Computed values

compound & symmetry & measured & theory & volume [Å³/atom] \\
\hline
Mg3Au2In & P4/mmm & - & PET-MAD-S 1.6 (machine-learned potential) & 19.2 \\
MoAlGe & Fmm2 & - & r²SCAN+rVV10 & 14.9 \\
Bi2S2Te & R-3m, no. 166 & - & r²SCAN+rVV10 & 28.8 \\
ordered CaSi0.5Ge0.5O3 & Fm-3m, no. 225 & - & MACE-MPA-0 (machine-learned potential) & 10.0 \\
LiCsTeCl6 & P312, no. 149 & - & SevenNet-0 (machine-learned potential) & 33.9 \\
Hf3Zn2In & P4/mmm & - & MACE-MPA-0 (machine-learned potential) & 19.2 \\
Ba3Ag4Sn2 & C2/m & - & PBEsol & 30.6 \\
Bi6Sn3Sb2As & C2/m, no. 12 & - & r²SCAN & 30.9 \\
B5As3Sb2 & C2, no. 5 & - & PBEsol & 15.1 \\
AgCdHgBSe4 & I-4 & - & r²SCAN & 24.0 \\
YbBr2 & Pnnm & volume = 33.46 Å³/atom (diffraction) & HSE06 & 32.6 \\
rhombohedral cadmium metastannate & - & - & vdW-DF3-opt2 & 13.2 \\